Computed values

Ti3B2Si (space group P63/mmc), +1.6% biaxial strain in the (0001) plane, other dimensions held
functional: DFT-r2SCAN
DOS near EF (about ±0.4 eV): 0.552 states/eV per atom

PtBi2 (space group P31m)
functional: DFT-r2SCAN
DOS near EF (about ±0.4 eV): 0.383 states/eV per atom

W3VGeSi7 (space group Imm2)
functional: DFT-r2SCAN
DOS near EF (about ±0.4 eV): 0.239 states/eV per atom

HfMo2N3 (space group P63/mmc), +3% biaxial strain in the (11-20) plane, other dimensions held
functional: DFT-PBEsol
DOS near EF (about ±0.4 eV): 0.361 states/eV per atom
E_strain: 45.63 meV atom⁻¹
half-trace of the in-plane stress tensor (compression negative): 22.32 GPa

Ti2NbMoS8 (space group C2/m)
functional: DFT-PBEsol
DOS near EF (about ±0.4 eV): 0.477 states/eV per atom

NbW3S8 (space group P-6m2)
functional: RPBE
remark: doubtful
DOS near EF (about ±0.4 eV): 0.185 states/eV per atom

Mg3Mn4O7 (space group Immm), -3.6% biaxial strain in the (100) plane, other dimensions held
functional: revTPSS
DOS near EF (about ±0.4 eV): 0.237 states/eV per atom
spin polarization P close to the Fermi level: 16.46 %
largest on-site spin moment: 4.230 μB
half-trace of the in-plane stress tensor (compression negative): -13.72 GPa

AgAs2 (space group Pa-3)
functional: DFT-PBE
DOS near EF (about ±0.4 eV): 0.472 states/eV per atom
energy relative to the Pnnm phase: 43.30 meV atom⁻¹

In6N5P (space group P3m1), +1.6% biaxial strain in the (0001) plane, other dimensions held
functional: DFT-r2SCAN
DOS near EF (about ±0.4 eV): 0.055 states/eV per atom
E_strain: 6.958 meV atom⁻¹
half-trace of the in-plane stress tensor (compression negative): 4.131 GPa

MnGa4 (space group Im-3m)
functional: WC
DOS near EF (about ±0.4 eV): 0.331 states/eV per atom
largest on-site spin moment: 1.090 μB
lab value: ordered moment = 0.8 μB (cubic PtHg4 type, for Mn, 1.5 K, neutron powder diffraction)

HfZrTi2Ge4Si4 (space group C222), -1.5% uniaxial strain along [010]
functional: DFT-PBEsol
DOS near EF (about ±0.4 eV): 0.341 states/eV per atom
E_strain: 3.934 meV atom⁻¹
uniaxial tensile stress (negative in compression): -5.226 GPa

PtPdTeSe3 (space group Pc), +3% biaxial strain in the (001) plane
functional: DFT-r2SCAN
DOS near EF (about ±0.4 eV): 0.199 states/eV per atom

CaZn9Co2 (space group P6/mmm)
functional: DFT-PBE
DOS near EF (about ±0.4 eV): 0.565 states/eV per atom

Fe2CoNiB2 (space group Pma2)
functional: DFT-PBE
DOS near EF (about ±0.4 eV): 0.806 states/eV per atom
spin polarization P close to the Fermi level: -35.60 %
largest on-site spin moment: 2.045 μB

RuCo3NiSi10 (space group Cm), at 4 GPa
functional: r2SCAN+rVV10
remark: doubtful: the cells may differ in a second way, such as a distortion that only some of them made, so their differences needn't come from the stated change
DOS near EF (about ±0.4 eV): 0.263 states/eV per atom

Ta2WMoS8 (space group Pmm2), +1.6% uniaxial strain along [100]
functional: DFT-PBE
DOS near EF (about ±0.4 eV): 0.405 states/eV per atom